beta-gallium monoselenide, nanosheet, 3 ML
functional: HSE06@PBE
calculated minimum vertical band gap: 2.144 eV
measured: bulk GaSe (P63/mmc): smallest direct gap 1.97 eV (powder, diffuse reflectance)

Zn2C (P42/mnm, tetragonal)
functional: r2SCAN
a: 4.754 Å
cell length c: 3.312 Å
density: 6.335 g/cm^3
⟨d_NN⟩: 2.024 Å
shortest interatomic distance: 2.024 Å

germanium disulphide (GeS2) (P42/nmc, tetragonal), nanosheet, 1-layer
functional: PBE+D3(BJ)
ΔH_f: -0.3 eV atom⁻¹

Ga2PAs (P3m1), (11-20) surface, 7.9 Å film
functional: PBEsol
electron affinity: 3.9 eV

Zn3S2Se (Cc), (010) surface, 5.7 Å film
functional: Stillinger-Weber (force field)
specific surface energy: 1.1 J/m^2

NbZrTa2HfC5 (Imm2, orthorhombic), (010) face, film 6.8 angstroms in thickness
functional: r2SCAN
density of states within about 0.2 eV of the Fermi energy: 0.208 states/eV per atom

R8 elemental silicon (R-3, rhombohedral), (11-20) face, 16.5 Å thick hydrogen-passivated film
functional: PBE
centre-to-centre vertical distance between the film's highest and lowest atoms other than hydrogen: 16.17 Å
minimum pair distance r_min (H atoms omitted): 2.321 Å

ZrHf2S6 (P-3m1, trigonal)
functional: HSE06@PBE
calculated largest energy gap near the Fermi level: 1.662 eV
calculated HOMO-LUMO gap: 1.662 eV